1. AgBiP2Se6 in R-3, #148: r2SCAN+rVV10 calculated Eg^dir 1.68 eV; vs experimental value: smallest direct gap 1.67 eV (20 K, micro-thermoreflectance)
2. Zn2Si2SbAs3 in C2: G0W0 with spin-orbit coupling calculated E_gap 1.43 eV
3. ScZn11Al(110) surface in C2/m, #12, slab: large: r2SCAN chlorine adsorption energy calculated with the r²SCAN functional -1.82 eV, energy of adsorption of OH (r²SCAN meta-GGA) -1.59 eV, E_ads(Cl) − E_ads(OH) (r²SCAN) -0.222 eV
4. monoclinic strontium metaniobate, Ga at an interstitial site: the study of a defect in HSE06 (with r2SCAN's lattice and size correction) distance of the deepest charge transition level from the closer band edge, calculated with HSE06 0.96 eV
5. Cs2ZnSe2 in Ibam: r2SCAN+rVV10 formation energy per atom -1.26 eV atom⁻¹
6. C6O3N6 in P2_1, #4: the study of doping limits (r2SCAN+rVV10, against HSE06's band edges) depth of the n-type pinning level below the bottom of the conduction band 2.91 eV
7. L12 Pt3Ag in Pm-3m, (221) surface: r2SCAN surface formation energy 1.59 J/m2
8. Mg16TiSn15O48 in R3, #146: r2SCANh calculated band gap in the presence of spin-orbit coupling 4.58 eV, ρ_calc 5.57 g/cm^3, energy above the lowest-energy combination of other phases 15 meV atom⁻¹
9. Ca4MnF10 in R-3m: r2SCAN+U modulus of rigidity (G) 42 GPa, Young's modulus 109 GPa
10. trivanadium pentoxide(01-2) surface in P-1, #2: r2SCAN+U adsorption energy of NH3 at a cation site -1.40 eV
11. AgGaSnSe4 in I-4, #82: r2SCAN+rVV10 cell volume per atom 26.7 Å3/atom
12. Ta3S2 in I4/mmm, #139: r2SCAN+rVV10 compression modulus 82 GPa
13. TlDy6S4 in Cmcm, #63: r2SCAN compression modulus 87 GPa
14. Na3B5O8S(100) surface in P2_1/c, #14: r2SCAN VBM depth below vacuum 4.59 eV
15. tantalum in Im-3m, #229: r2SCAN compression modulus 203 GPa; vs experimental value: bulk modulus 200 GPa
16. Mg3MnO4 in R-3m, #166: r2SCAN+U modulus of rigidity (G) 112 GPa, Young's modulus 273 GPa
17. Pd30In2Bi8P in P4/mmm, #123, NM calculation: r2SCAN formation energy per atom -0.29 eV atom⁻¹
18. SnIrSe in P2_1/c, #14: r2SCAN formation energy per atom -0.46 eV atom⁻¹
19. SrIn2P2 in P6_3/mmc, #194: the Wannier-Mott model (on r2SCAN's masses and permittivity) (remark: by the Wannier-Mott model) calculated electron–hole binding energy counted in the optical gap E_opt 0.01 eV
20. calcium ferrite (CaFe2O4): r2SCAN magnetization M 0.00 μ_B/atom
21. Ti6In2O in C2/m, #12: r2SCAN calculated E_gap 0.00 eV
22. ZrSnS3 in Pnma, #62: the study of doping limits (r2SCAN, against HSE06's band edges) depth of the n-type pinning level below the bottom of the conduction band -0.11 eV, p-type pinning energy relative to the VBM 0.21 eV, lesser of the p-type doping limit above EV and the n-type doping limit below EC -0.11 eV
23. Tb6FeBi2 in P-62m, #189: r2SCAN ρ_calc 9.28 g/cm^3, energy above the lowest-energy combination of other phases 11 meV atom⁻¹, electronic density of states at the Fermi level N(EF) 0.59 per eV per atom
24. Al2Ti7O15 in C2/m, neutral O vacancy, O-rich: r2SCAN ΔEf 5.88 eV